Calculated properties

GaCoF6 (gallium cobalt fluoride) (R-3, No. 148) (at 2.5 GPa) was studied in LDA, where its total magnetic moment per atom equals 0.50 μ_B/atom.
Co2NiCuAl4 intermetallic (Pmm2, No. 25) was studied in r²SCAN, where its ΘD (elastic) equals 588.4 K.
When ZrMo2O8 (C2/c) is measured, the volume is 13.00 Å³/atom (diffraction). Within HSE06+D3, ZrMo2O8 (zirconium molybdenum oxide) (P-3m1, No. 164) is found to have an atomic volume of 16.5 Å^3/atom.
Sc2NaSbO6 (R3, No. 146) (on the lattice of NaSc2BiO6) was studied in DD-r2SCANH, where its calculated smallest direct gap equals 5.966 eV.
Pd3Se2 (palladium selenide) (R32, No. 155) was studied in SevenNet-l3i5 (machine-learned potential), where its minimum optical phonon frequency ω_min at the Γ point (imaginary modes negative) equals 80.65 1/cm.
AlPd3 (Pm-3m) was studied in r²SCAN, where its enthalpy of formation equals -0.61 eV atom⁻¹.
NiCoGeSi3 (R3m, No. 160) was studied in HSE, where its elastic tensor component C33 equals 282.3 GPa, its elastic tensor component C44 equals 57.34 GPa, its ν_VRH equals 0.324, its polycrystalline longitudinal sound velocity equals 6.734 km s⁻¹, its shear sound speed (polycrystalline) equals 3.438 km s⁻¹ and its ΘD (elastic) equals 487.3 K.
PbTl2Se2O8 (R-3m) was studied in LDA, where its calculated smallest direct gap equals 3.618 eV.
Within AM05, Sc2CrNi9 intermetallic (P4/mmm, No. 123) is found to have a D(E) averaged from about 0.4 eV below to about 0.4 eV above EF of 0.841 states/eV per atom, a spin polarization near EF of 29.91 % and a maximum local spin moment of 1.117 μ_B.
Within vdW-DF3-opt2, Sr2WO4 (I4/mmm) (+3% biaxial strain in the (100) plane) is found to have a D(E) averaged from about 0.2 eV below to about 0.2 eV above EF of 0.315 states/eV per atom, a strain energy Es of 15.63 meV atom⁻¹ and a mean biaxial stress (tension positive) of 5.914 GPa.
Within GGA-PBEsol, Pb3Sn2CdTe6 (lead tin cadmium telluride) (C2/m, No. 12) is found to have an atomic volume of 31.5 Å^3/atom.
As measured, SiO2 (P3221) has a volume of 12.55 Å³/atom (diffraction). SiO2 (I41/amd) was studied in SevenNet-l3i5+D3(BJ) (machine-learned potential), where its atomic volume equals 8.7 Å^3/atom.
Within r²SCAN, WMo2CrC4 (tungsten molybdenum chromium carbide) (Pmm2, No. 25) (Pmm2 order with 67% unlike pairs) is found to have an atomic volume of 9.9 Å^3/atom.
β-TeO3 (-0.8% uniaxial strain along [0001]) was studied in GGA-PBEsol, where its harmonic average of the effective mass of holes over crystal directions equals 2.611 m_e, its strain energy Es equals 0.435 meV atom⁻¹ and its uniaxial stress (tension positive) equals -1.480 GPa.
Fe2BC (P-6m2, No. 187) was studied in GGA-PBEsol, where its D(E) averaged from about 0.4 eV below to about 0.4 eV above EF equals 0.570 states/eV per atom, its spin polarization near EF equals 2.12 % and its maximum local spin moment equals 0.327 μ_B.
GaCuSiTe4 (I-4, No. 82) was studied in mTASK, where its harmonic average of the effective mass of holes over crystal directions equals 0.356 m_e.
LiFeO2 (lithium iron oxide) (I4_1/amd, No. 141) (spins up-down-up-down) was studied in LDA, where its D(E) averaged from about 0.4 eV below to about 0.4 eV above EF equals 0.841 states/eV per atom.
Pt3Ag5 intermetallic (Cmmm, No. 65) was studied in r²SCAN, where its D(E) averaged from about 0.2 eV below to about 0.2 eV above EF equals 0.412 states/eV per atom.
GaBN2 (P-4m2, No. 115) (+2% uniaxial strain along [110], other dimensions held) was studied in PET-MAD-S 1.6+D3(BJ) (machine-learned potential), where its strain energy Es equals 4.373 meV atom⁻¹ and its uniaxial stress (tension positive) equals 8.404 GPa.
Within BEEF-vdW, La12PdAuIn4 (P-62m) (-2.25% biaxial strain in the (0001) plane) is found to have a D(E) averaged from about 0.4 eV below to about 0.4 eV above EF of 1.454 states/eV per atom, a strain energy Es of 3.980 meV atom⁻¹ and a mean biaxial stress (tension positive) of -1.006 GPa.
Within r²SCAN, FeGa12 (Im-3) is found to have a density ρ of 7.085 g/cc, an average nearest-neighbor distance of 2.683 angstrom, an a of 7.479 angstrom and an avg. NN distance at the Ga site (11 neighbors) of 2.787 angstrom.
Cu6Sn intermetallic (R-3m, No. 166) was studied in LAK (remark: doubtful: it includes the strain energy of another functional's geometry), where its enthalpy of formation equals 0.10 eV atom⁻¹.
Within r²SCAN, WCl3 (tungsten chloride) (Pm-3m, No. 221) is found to have an atomic volume of 26.9 Å^3/atom.
Within LDA, SiP2O7 (P6_3/m, No. 176) (+2% biaxial strain in the (0001) plane) is found to have an electron effective mass of 0.54 m_e.